GaSe/HfS₂ heterobilayer | r2SCAN+rVV10 | adhesion energy 13.0 meV/Å² | separation between the two sheets 3.49 Å | interface dipole Δ -0.0586 eV
C2/m Ni3Sn4(100) on I41/amd HfSiO4(101), fit 2 | r2SCAN+rVV10 (remark: this method failed a lab check: work of separation) | interface separation energy 1.43 J/m²
R-3 CaSnO3(0001) on Fm-3m BaO(100) | r2SCAN+rVV10 | interface separation energy 0.845 J/m² | shortest nearest-neighbor distance across the interface 2.17 Å | interface dipole Δ -2.26 eV
fergusonite YNbO4 in C2/c | an optimally tuned hybrid with spin-orbit coupling | computed band gap Eg 5.83 eV [expt.: band gap = 4.55 eV (monoclinic fergusonite, powder, UV-vis diffuse reflectance)]